Computed values

[WC] cubic MnCo2Ge (Fm-3m, no. 225), +1.6% axial strain in the [111] direction: mean density of states in a window of roughly ±0.2 eV centred on EF = 0.329 states/eV per atom, Fermi velocity averaged over the Fermi surface = 4.941 10⁵ m/s, degree of spin polarisation around EF = 97.68 %, maximum spin magnetic moment on a single atom = 2.930 μ_B; vs experiment: unstrained MnCo2Ge (Fm-3m): ordered moment = 3.61 μB (for Mn, spin moment, neutron scattering)
[r2SCAN meta-GGA] ZnIn4N4S (R3m), +2% biaxial strain in the (0001) plane: lattice parameter a = 3.648 angstrom, lattice parameter c = 43.58 angstrom, density = 6.080 g/cc, mean nearest-neighbour distance = 2.160 angstrom, distance from nitrogen to the closest atom in its first coordination shell = 1.955 angstrom, maximum first-shell N–neighbour separation r_max = 2.197 angstrom
[MS0] CdGa4Sb4S (R3m): theoretical direct band gap = 0.222 eV
[MS2] hexagonal Zr6NiGa2 (P-62m, no. 189): mean density of states in a window of roughly ±0.4 eV centred on EF = 1.083 states/eV per atom
[DFT (PBEsol)] trigonal CdHg3Zn4S8 (P3m1, no. 156) (remark: without LO-TO splitting): highest optical phonon frequency at Γ = 332 cm-1
[HSE06 hybrid DFT] Ca2MgNi2 (Immm): theoretical Eg = 0.00 eV
[HSE06 hybrid DFT] delafossite YCuO2 (R-3m): lattice parameter a = 3.522 angstrom, lattice parameter c = 17.12 angstrom, density = 4.995 g/cc, mean nearest-neighbour distance = 1.939 angstrom, avg. distance from Y to its 6 NNs = 2.279 angstrom; vs experiment: a = 3.53, c = 17.13 Å (3-layer polytype, powder)
[DFT (PBEsol)] CeFeGe3 (I4mm): lowest optical phonon frequency at Γ (imaginary shown as negative) = 105.9 cm-1
[DFT (PBEsol)] tetragonal WSi (P4/nmm, no. 129), +2% [100] uniaxial strain, lateral dimensions fixed: mean density of states in a window of roughly ±0.2 eV centred on EF = 0.254 states/eV per atom, Fermi velocity averaged over the Fermi surface = 4.623 10⁵ m/s, strain-induced change in total energy = 6.717 meV/atom, stress along the uniaxial loading direction (positive for tension) = 7.515 GPa
[HISS] tetragonal Nb6Mn4AgPd (I4/mmm, no. 139): mean density of states in a window of roughly ±0.4 eV centred on EF = 0.502 states/eV per atom, max. Γ phonon freq. (computed cell) = 311.6 cm-1, formation energy referenced to the P4/mmm phases of Nb3Mn2Pd and Nb3Mn2Ag = 8.490 meV/atom
[HSE06 hybrid DFT] orthorhombic CaAuAs (Amm2, no. 38): mean atomic volume = 22.9 A^3/atom
[PET-OMat-S (machine-learned potential)] orthorhombic NbGa (Cmcm, no. 63) (remark: without LO-TO splitting): highest optical phonon frequency at Γ = 286 cm-1
[SevenNet-l3i5 (machine-learned potential)] Ti3Zn2NiInAl2 (Amm2) (remark: without LO-TO splitting): highest optical phonon frequency at Γ = 306 cm-1
[r2SCAN meta-GGA] VRuNiAu (Pmmm) (remark: doubtful; without LO-TO splitting): highest optical phonon frequency at Γ = 231 cm-1
[DFT (PBEsol)] rhombohedral Hg4Zn3Se2Te5 (R3m, no. 160), under biaxial strain of +2.4% in the (11-20) plane, other dimensions fixed: theoretical Eg = 0.00 eV
[r2SCAN+D3(BJ)] 1T-tin(IV) selenide (P-3m1, no. 164), under +1.5% shear between [11-20] and [1-100]: strain-induced change in total energy = 0.754 meV/atom, σ_shear = 0.612 GPa
[TASK] rhombohedral SrMgNBr (R-3m, no. 166) (remark: doubtful): electron effective mass m* = 0.30 m_0
[rVV10] dry ice (carbon dioxide), pressurized to 2 GPa: lowest optical phonon frequency at Γ (imaginary shown as negative) = 92.66 cm-1
[PBEsol+SOC] Fe5Ir (C2/m): magnetization M = 2.12 μ_B/atom
[PET-MAD-S 1.6 (machine-learned potential)] tetragonal Li2SrSiS4 (I-42m, no. 121): formation energy = -1.61 eV/atom
[r2SCAN meta-GGA] tetragonal Cu3Ga2Al (P4/mmm, no. 123): ρ × λ parallel to the c axis = 18.46 10⁻¹⁶ Ω m²
[PET-OMAD-S (machine-learned potential)] orthorhombic calcium chloride (Pbcn, no. 60): mean atomic volume = 27.0 A^3/atom; vs experiment: CaCl2 (Pnnm): volume = 28.09 Å³/atom (diffraction)
[DFT (PBEsol)] hexagonal HfAgNiAl (P6_3mc, no. 186): mean density of states in a window of roughly ±0.2 eV centred on EF = 0.579 states/eV per atom, Voigt–Reuss–Hill shear modulus = 64.67 GPa, isotropic Young's modulus in the Voigt–Reuss–Hill (VRH) scheme = 169.3 GPa, C11 = 236.0 GPa, C12 = 118.0 GPa, C13 = 93.75 GPa
[rVV10] AgAlP2Se5S (P1): mean atomic volume = 23.8 A^3/atom
[SevenNet-0 (machine-learned potential)] monoclinic TaTiW2 (P2/m, no. 10): formation energy = -0.18 eV/atom
[PET-OMat-S (machine-learned potential)] D022 hafnium trialuminide: lowest optical phonon frequency at Γ (imaginary shown as negative) = 140.1 cm-1
[HISS] rhombohedral Cd2BiSbO6 (R-3, no. 148): theoretical Eg = 3.46 eV
[rSCAN] monoclinic TlNaTeBr4Cl2 (C2, no. 5): theoretical direct band gap = 2.759 eV
[r2SCAN+rVV10] Pt2Au (Fd-3m) (remark: doubtful): mean density of states in a window of roughly ±0.2 eV centred on EF = 0.438 states/eV per atom
[r2SCAN+SOC] cubic LuAl (Pm-3m, no. 221): mean atomic volume = 21.2 A^3/atom
[PET-MAD-S 1.6 (machine-learned potential)] ZrCuIn5 (P4/mmm): C44 = 13.68 GPa, νH = 0.380, longitudinal wave speed cL in a polycrystal = 3.421 km s⁻¹, transverse sound velocity vt of the polycrystalline aggregate = 1.503 km s⁻¹, Debye temperature from elastic wave velocities = 180.9 K
[HSE06+BSE] PbLaO2Br (I4mm): BSE refractive index at 589 nm = 2.299